Formula	Symmetry	Case	Functional	Remark	Energy of formation [eV per atom]	experiment
α-GeSe	Pnma	-	GGA-PBE	-	-0.22	formation enthalpy -50.3 kJ/mol, or -0.26066 eV/atom (298.15 K)
Ba3Cr2O8	R-3m	-	GGA-PBE	-	-2.52	-
Heusler Pd2ZrAl	Fm-3m	-	GGA-PBE	-	-0.81	-
potassium tungstate	C2/m	-	MS2	-	-2.21	formation enthalpy -1581 kJ/mol
V4Ba2Te3O18	C2/c	-	r²SCAN	-	-2.27	-
fluorite-type mercuric fluoride	-	-	r²SCAN+D4	-	-1.64	formation enthalpy -400 kJ/mol, or -1.38 eV/atom (298 K)
thio-LISICON Li4GeS4	-	-	GGA-PBEsol	-	-1.08	-
LaPt	Cmcm	-	MS2	-	-1.08	formation enthalpy -199 kJ/mol (298 K, high temperature calorimetry)
rutile CrO2	P42/mnm	-	LAK	-	-2.22	formation enthalpy -139.4 kcal/mol (298 K)
rhodium silicide	P21/c	-	vdW-DF2	-	-0.46	RhSi (P213): formation enthalpy -122.17 kJ/mol, or -0.63312 eV/atom
alpha-P4S3	Pnma	-	RPBE	it relaxed far from the starting structure	-0.21	formation enthalpy -155 kJ/mol (298 K, relative to red phosphorus)
tetragonal platinum(II) sulfide	-	-	r²SCAN	-	-0.52	formation enthalpy -20.18 kcal/mol (298 K)
TaTlS3	Pnma	-	rev-vdW-DF2	-	-0.86	-
D024 Pd3Zr	P63/mmc	-	r²SCAN+rVV10	-	-0.85	formation enthalpy -338 kJ/mol
V5Ge3	I4/mcm	-	vdW-DF3-opt2	-	-0.38	formation enthalpy -0.4299 eV/atom (tetragonal, 298 K)
LaCuOTe	P4/nmm	-	HSE	-	-2.08	-
stibnite-type bismuth sulfide	-	-	MACE-MPA-0 (a learned potential that was trained on PBE), at its own relaxed structure and not DFT's	-	-0.35	formation enthalpy -143.1 kJ/mol (orthorhombic, 298 K)
rutile titanium dioxide	P42/mnm	-	MS2	-	-3.17	formation enthalpy -3.2639 eV/atom (rutile, 298.15 K, oxygen combustion calorimetry)
orthorhombic perovskite sodium magnesium fluoride	-	-	revPBE+D3	-	-3.23	formation enthalpy -1716 kJ/mol (298 K)
Pd3Li2B	P4332	-	MS2	-	-0.38	-
SnMgSrSe4	Fdd2	-	HSEsol	-	-1.25	-
perovskite potassium copper fluoride	I4/mcm	-	vdW-DF-cx	-	-2.15	-
Cr5B3	I4/mcm	r2SCAN-optimized structure	RPA	-	-0.40	formation enthalpy -248.9 kJ/mol (tetragonal, 298 K)
K2Mn(SO4)2·2H2O	P-1	-	RPBE	it relaxed far from the starting structure	-1.36	K2Mn(SO4)2(H2O)2 (phase not stated): formation enthalpy -743.7 kcal/mol (298 K)